First-principles data

SevenNet-l3i5 (machine-learned potential) predicts that Pt₂Ru₄TaW in No. 139 has a volume of 15 Å³ per atom. PET-OMat-S (machine-learned potential) gives K2Te in Cmcm a volume of 41 Å³ per atom. Experimentally, K2Te (Fm-3m) has a volume of 46.50 Å³/atom (diffraction). PBEsol gives La₃OSc in No. 221 a volume of 26 Å³ per atom. PBEsol gives CSn₃ in No. 166 a volume of 22 Å³ per atom. HSE06 predicts that ordered Sn₀.₆Ge₀.₂Si₀.₂ in No. 160 has a volume of 29 Å³ per atom. SG4 gives CuPt₇ in No. 225 a volume of 15 Å³ per atom. As measured, CuPt7 (Fm-3m) has a volume of 14.77 Å³/atom (diffraction). r2SCAN gives AgVZr in No. 129 a volume of 18 Å³ per atom. MS2 gives Al₃InN₂P₂ in No. 156 a volume of 16 Å³ per atom. PET-OMAD-S (machine-learned potential) predicts that GaTi in No. 123 has a volume of 16 Å³ per atom. HSE06 gives InScSe₂ in No. 194 a volume of 25 Å³ per atom. LDA gives CsInSe₂ in No. 119 a volume of 31 Å³ per atom. PBEsol gives TiOsP in P-62m a volume of 14 Å³ per atom. rVV10 predicts that MgSeSnTe in No. 186 has a volume of 32 Å³ per atom. r2SCAN predicts that Mg2Hg3S4Te in R3m has a volume of 27 Å³ per atom. LAK predicts that IrV in No. 221 has a volume of 15 Å³ per atom. When IrV (P4/mmm) is measured, the volume is 13.79 Å³/atom (diffraction). PET-OMAD-S (machine-learned potential) predicts that ordered ZnS₀.₅Se₀.₅ in No. 186 has a volume of 21 Å³ per atom. vdW-DF3-opt2 predicts that O₅SbTa in No. 85 has a volume of 13 Å³ per atom. PBEsol predicts that AsIn₅N₄ in No. 44 has a volume of 17 Å³ per atom. HSE06+D3 gives Bi4As2Se3 in P-3m1 (-2% uniaxial strain along [1-100]) a volume of 28 Å³ per atom. r²SCAN+rVV10 predicts that SnMoS4 in R3m has a volume of 20 Å³ per atom. MEAM (force field) predicts that body-centered cubic vanadium metal ([111] axis strained uniaxially by -0.75%) has a volume of 14 Å³ per atom. Experimentally, unstrained V (Im-3m) has a volume of 13.86 Å³/atom (diffraction). r2SCAN predicts that Mg₂N₂Sr in No. 164 (-1% equibiaxial strain in (0001)) has a volume of 14 Å³ per atom. PBEsol predicts that ordered Mg₀.₇₅Zn₀.₂₅O in No. 12 (-1.6% equibiaxial strain in (010)) has a volume of 9 Å³ per atom. rVV10 predicts that Hf2ZrSe2Te4 in P3m1 has a volume of 30 Å³ per atom.